DFT results

SevenNet-l3i5 (machine-learned potential) gives YSi2TaO8 (I-4m2) (-2% uniaxial strain along [100]) a volume of 11.2 Å³/atom.

PET-MAD-S 1.6+D3(BJ) (machine-learned potential) gives CuAu-ordered Ga0.5Al0.5N (-3% [001] uniaxial strain) a volume of 10.7 Å³/atom.

PBEsol predicts that ordered GeS0.4Se0.6 (C2/m) (under 1 GPa) has a volume of 20.2 Å³/atom.

PBEsol predicts that A15 AlMo3 (+2.4% (001) biaxial strain) has a volume of 15.4 Å³/atom.

PBE predicts that ilmenite zinc metastannate has a volume of 11.9 Å³/atom.

PET-OMAD-S (machine-learned potential) predicts that AlB5N6 (Cm) (under 4 GPa) has a volume of 6.5 Å³/atom.

rev-vdW-DF2 predicts that ZrTiSn2S4Se4 (P3m1) has a volume of 23.7 Å³/atom.

RPBE gives AlGaInN3 (Imm2) a volume of 10.8 Å³/atom.

rigid-ion Morse (force field) predicts that ZnMgGe2O6 (Cm) has a volume of 10.9 Å³/atom.

PBEsol gives Mg2LaGe2 (P-3m1) a volume of 24.5 Å³/atom.

Experiment gives unstrained ZnY (Pm-3m) a volume of 22.56 Å³/atom (diffraction). r2SCAN predicts that CsCl-type ZnY (+2% (111) biaxial strain) has a volume of 23.4 Å³/atom.

PBE gives ordered In0.8Al0.2P (Imm2) (-1.6% (100) biaxial strain) a volume of 24.6 Å³/atom.

PBEsol predicts that Al4TiLa (P6/mmm) (+1.5% [11-20] uniaxial strain) has a volume of 19.8 Å³/atom.

Stillinger-Weber (force field) gives Zn2Cd2S3Se (P3m1) (+1.2% [1-100] uniaxial strain) a volume of 23.0 Å³/atom.

PBEsol predicts that AlGaO3 (R-3) has a volume of 9.1 Å³/atom.

PET-MAD-S 1.6 (machine-learned potential) gives Suzuki phase MgLi6F8 (-1% (110) biaxial strain) a volume of 8.8 Å³/atom.

PBE+D3(BJ) gives SiAsCl (Ima2) (under 1 GPa) a volume of 24.9 Å³/atom.

PBE gives ordered GeSe0.25S0.75 (Pm-3m) a volume of 20.8 Å³/atom.

PET-OMAD-S (machine-learned potential) predicts that Ru2HfSrGe2 (Pmn2_1) has a volume of 18.3 Å³/atom.

When unstrained CaHBr (P4/nmm) is measured, the volume is 19.62 Å³/atom (diffraction). r2SCAN+D3(BJ) gives PbFCl-type calcium hydride bromide (-1% (001) biaxial strain) a volume of 19.2 Å³/atom.

As measured, unstrained Mo6BaS8 (R-3) has a volume of 19.54 Å³/atom (177 K, diffraction). MACE-MPA-0 (machine-learned potential) predicts that Chevrel-phase Mo6BaS8 (-1% (0001) biaxial strain) has a volume of 19.7 Å³/atom.

GFN1-xTB (tight binding) predicts that ordered Ga0.5Al0.5P (P-4m2) (+2.4% (110) biaxial strain) has a volume of 22.4 Å³/atom.

When unstrained Sb2Te3 (R-3m) is measured, the volume is 31.97 Å³/atom (302 K, diffraction). r2SCAN+D3(BJ) predicts that antimony telluride (R-3m) (+1% (0001) biaxial strain) has a volume of 33.0 Å³/atom.

As measured, unstrained LaAlO3 (Pm-3m) has a volume of 11.11 Å³/atom (diffraction). PET-MAD-S 1.6 (machine-learned potential) gives cubic lanthanum aluminate (Pm-3m) (+1.6% (001) biaxial strain) a volume of 11.0 Å³/atom.

PET-OMat-S (machine-learned potential) gives AlGa2InSb4 (Cm) (under 1.5 GPa) a volume of 30.6 Å³/atom.

In experiments on unstrained ZnTe (F-43m), the volume is 28.22 Å³/atom (diffraction). bond-order (force field) gives zinc blende ZnTe (+2% (001) biaxial strain) a volume of 27.8 Å³/atom.

MACE-MPA-0 (machine-learned potential) predicts that WTa3Si8 (Immm) has a volume of 14.2 Å³/atom.

PET-MAD-S 1.6 (machine-learned potential) predicts that BiGaZn6 (R-3m) has a volume of 18.1 Å³/atom.

Measurements on unstrained TiN (Fm-3m) find a volume of 9.51 Å³/atom (diffraction). PBE predicts that rock salt titanium nitride (-1% [001] uniaxial strain) has a volume of 9.5 Å³/atom.

Experimentally, unstrained TiO2 (I41/amd) has a volume of 11.37 Å³/atom (298 K, diffraction). CHGNet 0.3.0+D3(BJ) (machine-learned potential) gives anatase (titanium dioxide) (-1.5% (001) biaxial strain) a volume of 11.4 Å³/atom.

PBE predicts that TiTaNi4 (F-43m) has a volume of 12.8 Å³/atom.

PET-OMat-S (machine-learned potential) gives NiPtSi2 (Pmn2_1) (under 12 GPa) a volume of 13.0 Å³/atom.